A (102) slab of iridium boride Ir2B (P21/m, No. 11) was studied in r²SCAN, where its WF equals 5.62 eV.

Within r²SCAN, the (10-13) surface of Zr3Ta2C2N2 (P-3m1) is found to have a WF of 3.08 eV.

A (10-13) slab of lanthanum ruthenium indium hydride LaRuInH2 (P63/mmc, No. 194) was studied in r²SCAN, where its WF equals 3.12 eV.

A (130) slab of lanthanum ruthenium silicide LaRuSi2 (Cmcm, No. 63) was studied in r²SCAN, where its WF equals 4.13 eV.

A (001) slab of calcium neodymium osmium silicide CaNd2Os3Si9 (Cmmm, No. 65) was studied in r²SCAN, where its WF equals 2.58 eV.

Within r²SCAN, a (103) slab of CaCuAl intermetallic (Imma, No. 74) is found to have a WF of 3.13 eV.

In the lab, Au (Fm-3m) shows a work function of 5.1 eV (photoelectric). The (211) surface of Au (Im-3m) was studied in r²SCAN, where its WF equals 5.03 eV.

Within r²SCAN, a (10-2) slab of tantalum carbide Ta15C13 (C2/m, No. 12) is found to have a WF of 3.57 eV.

Within r²SCAN, the (132) surface of ScTi3Ru6Si2 (Immm) is found to have a WF of 4.28 eV.

A (21-31) slab of Zr2VAl3 intermetallic (R-3m, No. 166) was studied in r²SCAN, where its WF equals 3.81 eV.

A (10-10) slab of scandium zirconium tin nitride ScZr2SnN2 (P63/mmc, No. 194) was studied in r²SCAN, where its WF equals 3.29 eV.

A (311) slab of Os2TaIn intermetallic (Fm-3m, No. 225) was studied in r²SCAN, where its WF equals 4.37 eV.

platinum manganese(110) surface (P4/mmm, No. 123) was studied in r²SCAN, where its WF equals 4.48 eV.

Within r²SCAN, the (101) surface of Pb2IrO6 (P42/mnm) is found to have a WF of 4.64 eV.

Experimentally, LaTe3 (Cmcm) has a work function of 4.7 eV (film, 20 nm, (010) face, Kelvin probe force microscopy immediately after exfoliation). Within r2SCAN+D4, lanthanum tritelluride(001) surface (P21/m, No. 11) is found to have a WF of 5.73 eV.

A (101) slab of Zr2Sn intermetallic (Pnma, No. 62) was studied in r²SCAN, where its WF equals 3.87 eV.

eta2-CuAl(20-1) surface was studied in r²SCAN, where its WF equals 4.25 eV.

A (211) slab of TiAl7 intermetallic (Fm-3m, No. 225) was studied in r²SCAN, where its WF equals 4.21 eV.

Within r²SCAN, rock salt lanthanum monotelluride(100) surface (Fm-3m, No. 225) is found to have a WF of 2.80 eV.

Within r²SCAN, the (113) surface of Ta4Re3Pd (P4/mmm) is found to have a WF of 4.34 eV.

A (0001) slab of nickel iridium sulfide Ni3IrS8 (P-3m1, No. 164) (nonmagnetic calculation) was studied in r²SCAN, where its WF equals 5.98 eV.

A (10-10) slab of sodium tantalum telluride NaTaTe2 (P63/mmc, No. 194) was studied in r2SCAN+rVV10, where its WF equals 3.38 eV.

Within r²SCAN, the (102) surface of LaTiN2 (Pmmn) is found to have a WF of 3.34 eV.

Within r²SCAN, NiPtGeSi(102) surface (P21/m, No. 11) (nonmagnetic calculation) is found to have a WF of 4.71 eV.

Ta2Sb3Se2S2(001) surface (P-1, No. 2) was studied in r2SCAN+D4, where its WF equals 5.81 eV.

Within r2SCAN+rVV10, a (10-2) slab of erbium cobalt iodide Er3CoI3 (P21/m, No. 11) (nonmagnetic calculation) is found to have a WF of 3.62 eV.

Within GGA-PBEsol, the (103) surface of LaRh2B2 (I4/mmm) is found to have a WF of 3.81 eV.

Within r²SCAN, a (01-3) slab of Ni4Pt7 intermetallic (P-1, No. 2) is found to have a WF of 5.31 eV.

A (21-30) slab of V2W intermetallic (P-3m1, No. 164) was studied in r²SCAN, where its WF equals 4.51 eV.

Within r²SCAN, a (02-21) slab of Mg2Ni3Pt intermetallic (R-3m, No. 166) is found to have a WF of 4.16 eV.

Within r²SCAN, a (001) slab of protactinium oxide Pa3O (Immm, No. 71) is found to have a WF of 3.13 eV.

A (10-1) slab of praseodymium copper telluride Pr4Cu2Te3 (C2/m, No. 12) was studied in r²SCAN, where its WF equals 3.23 eV.